{"compound": "SnZnF6", "space_group": "Pm, #6", "system": "+2% isotropic strain within the (100) plane", "method": "PBE+D3(BJ)", "longest distance from Sn to its first shell of neighbours [Å]": 2.105, "strain normal to the (100) plane [%]": -1.086}
{"compound": "sylvanite (AgAuTe4)", "system": "+1.5% uniaxial deformation along [010]", "method": "r²SCAN", "volume [Å³ per atom]": 30, "experimental value": "unstrained AgAuTe4 (P2/c): volume 27.81 Å³/atom (diffraction)"}
{"compound": "InAgSe2", "space_group": "P4/nmm, #129", "system": "-3% isotropic strain within the (001) plane", "method": "PET-OMAD-S (machine-learned potential)", "energy relative to the unstrained cell [meV/atom]": 9.782, "mean in-plane stress, positive in tension [GPa]": -1.478}
{"compound": "Ag5Zr", "space_group": "F-43m, #216", "method": "PET-OMat-S (machine-learned potential)", "bulk modulus [GPa]": 95}
{"compound": "AsSbSe2Te", "system": "sheet", "method": "HSE", "remark": "doubtful", "electron affinity [eV]": 4.3}
{"compound": "AlB2N3", "space_group": "Fmm2, #42", "method": "optB88-vdW", "calculated smallest direct gap [eV]": 3.536}
{"compound": "TiHfSr2O6", "space_group": "P4/mmm, #123", "system": "+0.5% uniaxial deformation along [100]", "method": "GLLB-SC", "remark": "doubtful", "hole mass (harmonic mean over directions) [m_e]": 1.351}
{"compound": "TiSnN2", "space_group": "R-3m, #166", "method": "GGA-PBEsol", "lattice constant a [Å]": 3.088, "lattice constant c [Å]": 17.49, "density [g/cm³]": 6.713, "mean distance to the nearest neighbour [Å]": 2.208, "shortest distance from Sn to its first shell of neighbours [Å]": 2.542, "longest distance from Sn to its first shell of neighbours [Å]": 2.542}
{"compound": "Ga4As3P", "space_group": "P-43m, #215", "method": "GGA-PBEsol", "shear modulus (Hill average) [GPa]": 45.48, "Young's modulus (Hill average) [GPa]": 112.8, "elastic constant C11 [GPa]": 115.0, "elastic constant C12 [GPa]": 51.19, "elastic constant C44 [GPa]": 57.67}
{"compound": "Zn2Co3", "space_group": "R-3m, #166", "system": "ferromagnetic configuration", "method": "GGA-PBEsol", "calculated band gap [eV]": 0.0}
{"compound": "VTaCSi", "space_group": "R3m, #160", "system": "+0.75% isotropic strain within the (0001) plane", "method": "GGA-PBE", "density of states within about 0.2 eV of the Fermi level [states/eV per atom]": 0.888, "mean Fermi velocity [10⁵ m/s]": 3.525, "energy relative to the unstrained cell [meV/atom]": 0.890, "mean in-plane stress, positive in tension [GPa]": 1.714}
{"compound": "VTaO4", "space_group": "Cmmm, #65", "system": "+1.6% isotropic strain within the (001) plane", "method": "GGA-PBE", "remark": "doubtful", "energy relative to the unstrained cell [meV/atom]": 5.831}
{"compound": "willemite-II Si3N4", "space_group": "I-43d", "method": "r2SCAN+D4", "volume [Å³ per atom]": 9, "experimental value": "Si3N4 (P63/m): volume 10.42 Å³/atom (diffraction)"}
{"compound": "AgAs2", "space_group": "I4/mmm", "method": "GGA-PBEsol", "density of states within about 0.2 eV of the Fermi level [states/eV per atom]": 0.321, "mean Fermi velocity [10⁵ m/s]": 10.14}
{"compound": "LiNbO3-type SnZnO3", "method": "GGA-PBE", "calculated smallest direct gap [eV]": 1.056, "experimental value": "band gap 3.4 eV"}
{"compound": "Li3P", "space_group": "P6/mmm, #191", "method": "GGA-PBEsol", "hole mass (harmonic mean over directions) [m_e]": 0.663}
{"compound": "AgZr2", "space_group": "I4/mmm, #139", "method": "GGA-PBE", "lattice constant a [Å]": 3.263, "lattice constant c [Å]": 12.11, "density [g/cm³]": 7.477, "mean distance to the nearest neighbour [Å]": 3.040, "shortest distance from Ag to its first shell of neighbours [Å]": 3.040, "longest distance from Ag to its first shell of neighbours [Å]": 3.263, "experimental value": "a = 3.253 Å (C11b)"}
{"compound": "ZrSnS4", "system": "sheet, -0.5% biaxial strain in its plane", "method": "GGA-PBEsol", "ionization potential [eV]": 6.5}
{"compound": "Zn3MnSeTe3", "space_group": "Amm2, #38", "method": "BLYP", "calculated band gap [eV]": 0.4}
{"compound": "NiCoFe2", "space_group": "P4/mmm, #123", "method": "GGA-PBEsol", "volume [Å³ per atom]": 11}
{"compound": "WCrO4", "space_group": "Cmmm", "system": "+1.5% uniaxial strain along [001]", "method": "GGA-PBE", "density of states within about 0.4 eV of the Fermi level [states/eV per atom]": 0.206, "largest spin moment on one atom [μB]": 2.708, "energy relative to the unstrained cell [meV/atom]": 1.535, "uniaxial stress, positive in tension [GPa]": 2.982}
{"compound": "TaAsCl", "space_group": "P-6m2", "system": "P-6m2 order with 0% unlike pairs", "method": "PET-OMat-S (machine-learned potential)", "remark": "doubtful: it includes the strain energy of another functional's geometry", "energy relative to the P-6m2 order with 33% unlike pairs [meV/atom]": -70.59}
{"compound": "InPS4", "space_group": "I-4, #82", "system": "2 GPa", "method": "HSE06@PBE", "calculated smallest direct gap [eV]": 3.464, "experimental value": "InPS4 (I-4) at ambient pressure: band gap 3.44 eV"}
{"compound": "SnCoCuPd", "space_group": "P3m1, #156", "method": "PET-OMat-S (machine-learned potential)", "lowest optical phonon at the zone centre (negative if imaginary) [cm⁻¹]": 97.50}